- baddeleyite-type TiO2, under +3% shear between [100] and [010]: DFT (r2SCAN) mean distance to the nearest neighbour 1.905 Å, shortest distance from O to its first shell of neighbours 1.850 Å, longest distance from O to its first shell of neighbours 2.251 Å
- trigonal WTiSe2Te2 [P3m1, no. 156], at the lattice parameters of NbWSe2Te2: r2SCAN+rVV10 density of states within about 0.2 eV of the Fermi level 0.239 states/eV per atom
- trigonal SnSiGe2 [P3m1, no. 156], pressure: 1.5 GPa: DFT (r2SCAN) volume 24 Å³ per atom
- Sc3VRu4 [P4/mmm]: hybrid DFT (HSE06) volume 15 Å³ per atom
- trigonal Ga3Pd2 [P-3m1, no. 164]: SG4 volume 16 Å³ per atom
- trigonal ZnHgMg2S4 [P3m1, no. 156], pressure: 4 GPa: hybrid DFT (HSE06) calculated smallest direct gap 2.288 eV
- cubic Nb2SrBaO6 [Fm-3m, no. 225]: MACE-MPA-0 (machine-learned potential) (remark: doubtful: the cell and its end members may not have kept one structure) energy of mixing from BaNbO3 and SrNbO3 in the Pm-3m structure 5.063 meV/atom
- CuPd [P3m1]: DFT (r2SCAN) resistivity from phonons at 300 K (in the basal plane) 3.717 μΩ cm, resistivity from phonons at 300 K (along c) 4.455 μΩ cm, electron-phonon coupling constant λ 0.147, electrons' mean free path at 300 K 24.46 nm; vs experimental value: CuPd (Pm-3m): resistivity 5.48 μΩ cm (polycrystal, 295 K, resistometry)
- BaCdSe2O6 [R-3]: hybrid DFT (HSE06) volume 17 Å³ per atom; vs experimental value: BaCdSe2O6 (Pnma): volume 16.10 Å³/atom (273 K, diffraction)
- AlB2-type VB2: hybrid DFT (HSE06) volume 8 Å³ per atom; vs experimental value: volume 7.93 Å³/atom (295 K, diffraction)
- tetragonal RbCs3N6Cl2 [P4, no. 75]: PET-OMat-S (machine-learned potential) formation energy -0.8 eV per atom
- tetragonal PdPtCo2 [P4/mmm, no. 123]: r2SCAN+rVV10 magnetic moment 1.2 μB per atom